Computed values

When the (110) surface of Mn3Au4 (I4/mmm) (7.0 Å film) is calculated with PBEsol (remark: not the ground state), the net magnetic moment μ is 1.73 μB/atom.
When Al₂NiCoMn₄ (P4̄m2) is calculated with PBEsol (remark: doubtful), the net magnetic moment μ is 0.46 μB/atom.
Experiment gives Al2FeMn (alloy, Pm-3m) a saturation moment per atom of 0.4725 μB (5 K, vibrating sample magnetometry). When Al₂FeMn (I4̄m2) is calculated with LDA, the net magnetic moment μ is 1.05 μB/atom.
When the (001) surface of FeSb2 (Pnnm) (4.7 Å film) is calculated with PBEsol, the net magnetic moment μ is 0.54 μB/atom.
We ran PBEsol on IrAu5 (P-1) and found that its net magnetic moment μ is 0.03 μB/atom.
When MnZrGe₂(101) (P4/nmm) (film thickness 10.4 Å) is calculated with PBEsol, the net magnetic moment μ is 0.54 μB/atom.
When Ni₂Co₄Ir (R3m) is calculated with PBEsol, the net magnetic moment μ is 1.15 μB/atom.
When Ni3Cu4 (C2/m) is calculated with r2SCAN+rVV10, the net magnetic moment μ is 0.18 μB/atom.
When Mn2Fe4CoNi4Pd (Pmm2) is calculated with HSE03, the net magnetic moment μ is 2.02 μB/atom.
When L12 Pd₃Fe(311) (film thickness 5.8 Å) is calculated with HSE06 (remark: doubtful: the cells may be in different spin or electronic states, so their differences needn't come from the stated change), the net magnetic moment μ is 1.09 μB/atom.
When the (110) surface of inverse Heusler Fe2CoSi (F-43m) (7.8 Å film) is calculated with LDA, the net magnetic moment μ is 1.28 μB/atom.
We ran PBEsol on L10 NiCo(110) (film thickness 8.6 Å) and found that its net magnetic moment μ is 1.20 μB/atom.
We ran LDA on CoSb2F12 (P-1) and found that its net magnetic moment μ is 0.20 μB/atom.
We ran r2SCAN+SOC on PuRu2Si2 (I4/mmm) and found that its net magnetic moment μ is 1.03 μB/atom.
When Ni₄Nb₂TaHfSi₈ (I4mm) is calculated with HSE03, the net magnetic moment μ is 0.17 μB/atom.
We ran PBEsol on NiY₂BaO₅(100) (Immm) (film thickness 3.7 Å) (remark: not the ground state) and found that its net magnetic moment μ is 0.22 μB/atom.